Q: What does PET-OMat-S (machine-learned potential) give for Al2 C1 Y6 in Fm-3m?
A: The mean atomic volume is 25.3 Å³/atom.

Task: estimate the DFT (PBEsol) result for Al3 As3 In1 P1 in R3m.
Answer: mean atomic volume 23.5 Å³/atom

Q: What does DFT (PBEsol) give for LuCuCoP2 in F222?
A: The mean atomic volume is 13.5 Å³/atom.

Task: estimate the r2SCAN+D3(BJ) result for 2H-niobium ditelluride.
Answer: mean atomic volume 26.5 Å³/atom
In experiments on NbTe2 (C2/m), the volume is 26.20 Å³/atom (diffraction).